DFT results

- BAl3As4 [Amm2], +1.5% biaxial strain in the (100) plane: GLLB-SC calculated smallest direct gap 0.670 eV
- SnPt2S6 [P-3m1], +2% biaxial strain in the (0001) plane: HSE06 calculated smallest direct gap 1.582 eV
- Li2NbPO6 [R3]: HSE06@PBE calculated smallest direct gap 5.386 eV
- Al2InGa3As6 [P31m], +1.6% biaxial strain in the (0001) plane, other dimensions held: HSE06@PBE calculated smallest direct gap 0.936 eV
- Pb2AlNbO6 [P4/mmm], +1.2% biaxial strain in the (110) plane: PBE0@PBE calculated smallest direct gap 3.104 eV
- Ag3NbS4 [P-43m]: LDA calculated smallest direct gap 1.979 eV
- SrPbTi2O6 [Pmm2]: AM05+U calculated smallest direct gap 2.406 eV
- WMoO6 [Amm2], -1.5% uniaxial strain along [010]: r²SCAN calculated smallest direct gap 1.799 eV
- HfPbO4 [P-4m2], at 5 GPa: GW (G0W0@PBE) calculated smallest direct gap 1.330 eV
- HfSnS4 [P3m1], +2% biaxial strain in the (0001) plane, other dimensions held: PBE+D3(BJ) calculated smallest direct gap 1.706 eV
- CSi2N4 [P21/m]: LAK calculated smallest direct gap 3.040 eV
- BaSnO3 [Pm-3m], on the lattice of SrSnO3: GW (G0W0@PBEsol) calculated smallest direct gap 3.403 eV; vs measured: unstrained BaSnO3 (cubic perovskite, Pm-3m): smallest direct gap = 3.57 eV (single crystal, 300 K, STEM-EELS)
- Li6CdCl8 [Fm-3m]: PW91+U calculated smallest direct gap 4.185 eV
- Ga3AlIn2N6 [P31m]: PW91 calculated smallest direct gap 1.353 eV
- LiLaTi2O6 [I-42m]: HSE06 calculated smallest direct gap 3.520 eV
- potassium metastannate [Pnma], +3% biaxial strain in the (100) plane: GGA-PBE calculated smallest direct gap 2.342 eV
- Mg2Zn3S3Se2 [R3m]: B3LYP calculated smallest direct gap 3.385 eV
- CaMg2As2 [P-3m1], +0.8% biaxial strain in the (0001) plane: WC calculated smallest direct gap 1.462 eV
- Cu6TaNbSe8 [P-42m]: HSE06 calculated smallest direct gap 2.563 eV
- 4H-SiC [P63mc]: LDA calculated smallest direct gap 3.288 eV; vs measured: SiC (3C, F-43m): smallest direct gap = 6.0 eV (298 K)
- B4 magnesium monoxide, +1.8% shear strain between [1-100] and [0001]: PBEsol+D3 calculated smallest direct gap 3.195 eV; vs measured: unstrained MgO (cubic, Fm-3m): band gap = 7.5 eV
- SnSiO4 [C2221], +2.4% uniaxial strain along [100], other dimensions held: HSE06@PBE calculated smallest direct gap 4.723 eV
- ordered Hf0.5Zr0.5O2 [Cmmm]: WC calculated smallest direct gap 3.638 eV
- AgLiS [Cmcm], +2% biaxial strain in the (010) plane: GGA-PBEsol calculated smallest direct gap 1.988 eV
- rhombohedral cesium tribromogermanate, -2% biaxial strain in the (0001) plane: GW (G0W0@PBE) calculated smallest direct gap 2.613 eV
- ordered WS0.5Se1.5 [P3m1]: PBE+D3(BJ)+SOC calculated smallest direct gap 0.967 eV
- AlSbFe2O6 [R3]: r²SCAN0 (remark: doubtful: the step to a band edge, which was taken from another method's bands, may not hold here) calculated smallest direct gap 2.352 eV
- InGa2AlSb4 [R3m]: mBJ calculated smallest direct gap 0.565 eV
- CuBiSe2 [R-3m]: r²SCAN (remark: doubtful: the gap is so narrow that the bands may be crossed or inverted) calculated smallest direct gap 0.926 eV
- Mg2CdZnO4 [C2/m], +2% biaxial strain in the (100) plane: HSE06+D3(BJ)-ATM calculated smallest direct gap 2.861 eV
- CdZnGa4O8 [F-43m], on the lattice of CdZnAl4O8: vdW-DF-cx calculated smallest direct gap 2.511 eV
- SnGeSi4 [P3m1]: r²SCAN calculated smallest direct gap 0.544 eV